With r2SCAN meta-GGA, we obtain for SrN₂ (strontium diazenide) (I4/mmm, no. 139) a formation energy of -0.65 eV/atom. With r2SCAN+rVV10, we obtain for the calcium cadmium selenide CaCdSe₂ (R3̄m, no. 166) a formation energy of -1.47 eV/atom. Calculations on the indium aluminum nitride In₂AlN₃ (Cmc2₁, no. 36) with r2SCAN meta-GGA yield a formation energy of -0.60 eV/atom. With r2SCAN+rVV10, we obtain for intermetallic Mn₃Pd₂ (Pmmm, no. 47) a formation energy of -0.40 eV/atom. Calculations on TlTbS2 (R-3m) with r2SCAN+rVV10 yield a formation energy of -1.73 eV/atom. Calculations on CuBC₄N₄ (copper(I) tetracyanoborate) (P4̄3m, no. 215) with r2SCAN+rVV10 yield a formation energy of 0.22 eV/atom. With r2SCAN meta-GGA, we obtain for RaSc8As4Se6 (P2/m) a formation energy of -1.82 eV/atom. Calculations on orthorhombic perovskite sodium tantalate (Pnma, no. 62) with HSE06 hybrid DFT yield a formation energy of -2.74 eV/atom. Experimentally, it has a formation enthalpy of -1378 kJ/mol (orthorhombic perovskite, powder, 298 K, oxide melt solution calorimetry with thermochemical cycle). Calculations on antiperovskite Ni₃CdN with r2SCAN meta-GGA yield a formation energy of -0.10 eV/atom. Calculations on the lanthanum nickel antimonide LaNi₂Sb₂ (P4/nmm, no. 129) with r2SCAN meta-GGA yield a formation energy of -0.74 eV/atom. With r2SCAN meta-GGA, we obtain for the yttrium copper sulfide YCuS₂ (P3m1, no. 156) a formation energy of -1.60 eV/atom. Calculations on In₂SeS₂ (I4₁md, no. 109) with HSEsol yield a formation energy of -0.64 eV/atom. Calculations on SrMg7Zn16N16 (P-3m1) with r2SCANh yield a formation energy of -0.32 eV/atom. Calculations on ScZrBi2 (Pmma) with r2SCAN+rVV10 yield a formation energy of -0.66 eV/atom. Calculations on the uranium scandium antimonide U₃ScSb₅ (P6₃/mcm, no. 193) with r2SCAN+rVV10 yield a formation energy of -0.77 eV/atom. With r2SCAN meta-GGA, we obtain for the tantalum copper nitride Ta₂CuN (P6₃/mmc, no. 194) a formation energy of -0.46 eV/atom.